olivine Co2SiO4 | DFT-HSE06 | volume 10.6 Å³ per atom [experiment: volume 10.56 Å³/atom (300 K, diffraction)]
brunogeierite (Fe2GeO4) | AM05 | volume 10.4 Å³ per atom [experiment: volume 10.63 Å³/atom (diffraction)]